DFT results

[rev-vdW-DF2] orthorhombic WMoSe4 (space group Pmmn), nanosheet, 1-layer-thick film: calculated smallest direct gap = 1.500 eV; vs lab value: bulk WMoSe4 (alloy, P63/mmc): smallest direct gap = 1.56 eV (optical absorption at room temperature)